First-principles data

formula; symmetry; system; theory; remark; total magnetic moment per atom [μ_B/atom]; experiment
Y3Fe5O12; Ia-3d; -; HSE06; doubtful: the run may have ended in a false, metastable or unconverged electronic or spin state; 0.8; saturation moment per atom 0.251 μB (garnet)
BaMoCl6; R-3; -; HSE06; -; 0.2; -
BiVCl6 (bismuth vanadium chloride); R-3; -; HSEsol; -; 0.2; -
Fe3Ni5; P4/mmm; at 9 GPa; PBEsol; -; 1.3; -
TiOsFeAl; F-43m; -; PBEsol; -; 0.2; -
VPtS4 (vanadium platinum sulfide); Cm; parallel spins; r2SCAN+D3(BJ); -; 0.2; -
GdPd2Si2; I4/mmm; -1.5% uniaxial strain along [001]; PBEsol+U; -; 1.4; -
NaHoS2; R-3m; -; PBEsol+SOC; not the ground state; 1.0; -
Eu2AuGe; Fm-3m; -; SCAN; -; 3.4; -
VOCl; -; 2D form; r2SCAN; -; 0.7; -
Co4PdCu intermetallic; P-6; uniaxial [11-20] strain of +1.6%; optB88-vdW; -; 1.1; -
KRuF6 (potassium ruthenium fluoride); R-3; -; SOGGA; -; 0.4; -
GdNi4In; F-43m; on the lattice of UNi4In; PBEsol+U; -; 1.2; unstrained GdNi4In (F-43m): saturation moment per atom 1.15 μB (powder, 2 K, SQUID magnetometry)
C20H14MnS10; P-1; -; HSE06; -; 0.1; -
FePt2Ni intermetallic; P4/mmm; +1.5% (001) biaxial strain, out-of-plane dimension fixed; HISS; -; 1.4; -
CrPt5P (chromium platinum phosphide); P4/mmm; alternating spin-up and spin-down (001) planes; r2SCAN-L; -; 0.0; -
MnPd5Ni6; Pmm2; -; r2SCAN; -; 0.8; -
Hf5MoCo4 intermetallic; P4/mmm; -; r2SCAN; -; 0.3; -
TiMnRh2 intermetallic; P4/mmm; -; WC; not the ground state; 1.0; -
ScNb4Fe5; P4/mmm; -; r2SCAN; -; 0.4; -
Mn5Co6Si (manganese cobalt silicide); Immm; +4.5% (001) biaxial strain, out-of-plane dimension fixed; r2SCAN; -; 1.8; -
PdNi5; P-62m; -; PBEsol+SOC; -; 0.6; -
MnCo2 intermetallic; Fd-3m; constrained to the TiCo2 lattice; r2SCAN; -; 2.4; -
CoNiCu2 intermetallic; P-6m2; -; WC; -; 0.4; -